Task: estimate the PBE+D3(BJ) result for tungsten(IV) sulfide in P6$_{3}$/mmc (+2% axial strain in the [11$\bar{2}$0] direction) (remark: without LO-TO splitting).
Answer: highest phonon wavenumber at q = 0 (without LO–TO splitting) 434 cm⁻¹
In experiments on unstrained WS2 (P63/mmc), the highest zone-centre phonon is 438.3 cm⁻¹ (powder, 300 K, infrared reflectance).

Q: What does DFT-PBE give for B2NAs in R3m?
A: The formation enthalpy is 0.03 eV atom⁻¹.

Task: estimate the DFT-PBEsol result for Sn4As3 in R-3m (+3.6% uniaxial strain along [1-100], other dimensions held).
Answer: average distance from each atom to its closest neighbor 2.821 angstrom, shortest bond length from Sn to its first coordination sphere 2.781 angstrom and longest Sn bond length in the first coordination shell 3.093 angstrom

Q: What does GFN1-xTB (tight binding) give for Cu$_{3}$IBr$_{2}$ in P$\bar{3}$m1?
A: The Hill-averaged shear modulus G$_{H}$ is 22.42 GPa, the Young's modulus (Voigt–Reuss–Hill average) is 60.62 GPa, the C$_{11}$ is 98.51 GPa, the C$_{12}$ is 54.15 GPa and the C$_{13}$ is 53.44 GPa.

Q: What does PBE+U give for GdFe$_{12}$C$_{6}$ in R$\bar{3}$m?
A: The unit-cell edge length a is 9.151 angstrom and the c-axis length is 7.429 angstrom.

Task: estimate the PBE+D3(BJ) result for In$_{3}$GaSe$_{2}$S$_{2}$ in P3m1 ((0001) biaxial strain, ε = -1.5%).
Answer: electron band mass 0.13 m_e

Q: What does optB88-vdW give for HgZn$_{3}$Se$_{2}$Te$_{2}$ in Pmm2 ((001) biaxial strain, ε = +1%)?
A: The calculated band gap is 0.38 eV.

Task: estimate the DFT-PBE result for L10 MnGa (spin polarisation off).
Answer: density of states within about 0.4 eV of the Fermi energy 1.712 states/eV per atom

Task: estimate the PET-OMat-S (machine-learned potential) result for Zr3Ti4N7 in Immm (-3% biaxial strain in the (100) plane, other dimensions held).
Answer: total energy per atom referenced to zero strain 38.95 meV/atom and average in-plane stress (σ$_{xx}$ + σ$_{yy}$)/2 (tensile > 0) -20.73 GPa

Q: What does DFT-PBEsol give for Al$_{2}$InGaS$_{6}$ in R3 (at a pressure of 6 GPa)?
A: The unit-cell edge length a is 6.086 angstrom, the c-axis length is 16.31 angstrom, the D$_{calc}$ is 4.103 g/cc, the average distance from each atom to its closest neighbor is 2.356 angstrom and the S-site bond length averaged over the 4 nearest neighbours is 2.433 angstrom.

Q: What does hybrid DFT (HSE06) give for LaY$_{2}$ScO$_{6}$ in R3 (+2% axial strain in the [11$\bar{2}$0] direction)?
A: The calculated band gap is 5.79 eV.

Q: What does AM05 give for Ti$_{2}$N$_{2}$O in Cmc2$_{1}$ ((010) biaxial strain, ε = -0.75%) (remark: doubtful)?
A: The hole effective mass (harmonic mean over directions) is 1.839 m_e.

Q: What does DFT-PBEsol give for α-gallium mononitride ((11$\bar{2}$0) biaxial strain, ε = -1.5%)?
A: The total energy per atom referenced to zero strain is 6.970 meV/atom.

Task: estimate the PBEsol+D3 result for Ge$_{2}$CO$_{6}$ in C222.
Answer: formation enthalpy -1.21 eV atom⁻¹

Task: estimate the LAK result for K$_{2}$GeBr$_{6}$ in P4/mnc (remark: doubtful: it includes the strain energy of another functional's geometry).
Answer: formation enthalpy -1.36 eV atom⁻¹

Q: What does PBE+D3(BJ) give for As$_{2}$Te$_{2}$S in R3m (remark: doubtful: the gap is so narrow that the bands may be inverted)?
A: The electron band mass is 0.07 m_e.

Q: What does DFT-PBE give for BaFe$_{2}$P$_{4}$ in Fddd?
A: The magnetic moment is 0.00 μB per atom.

Task: estimate the vdW-DF-cx result for WIrO$_{4}$ in Pmmm (remark: doubtful: it includes the strain energy of another functional's geometry).
Answer: formation enthalpy -1.50 eV atom⁻¹

Q: What does DFT-PBE give for Y$_{4}$HfZrO$_{10}$ in Amm2 ((100) biaxial strain, ε = +2.25%)?
A: The unit-cell edge length a is 10.76 angstrom, the lattice parameter b is 4.209 angstrom, the c-axis length is 11.48 angstrom, the D$_{calc}$ is 5.017 g/cc, the average distance from each atom to its closest neighbor is 2.149 angstrom and the shortest bond length from Y to its first coordination sphere is 2.240 angstrom.

Task: estimate the DFT-PBEsol result for Ge$_{5}$SSe$_{2}$Te$_{2}$ in Cm.
Answer: shortest bond length from Ge to its first coordination sphere 2.503 angstrom and longest Ge bond length in the first coordination shell 3.101 angstrom

Task: estimate the DFT (r2SCAN) result for NbMnCoAl in F$\bar{4}$3m (remark: without LO-TO splitting).
Answer: highest phonon wavenumber at q = 0 (without LO–TO splitting) 341 cm⁻¹

Q: What does HSE06@PBE give for CsRbAl$_{2}$BrCl$_{5}$ in Imm2 (with the lattice vectors of CsRbTl$_{2}$BrCl$_{5}$)?
A: The calculated minimum direct band gap is 3.446 eV.

Q: What does RPBE give for NiAs-type molybdenum mononitride (+2.25% biaxial strain parallel to (0001), zero out-of-plane strain)?
A: The density of states within about 0.2 eV of the Fermi energy is 0.491 states/eV per atom and the ⟨v$_{F}$⟩ is 6.704 10⁵ m/s.

Task: estimate the WC result for GaIn$_{3}$O$_{6}$ in R3.
Answer: calculated band gap 1.31 eV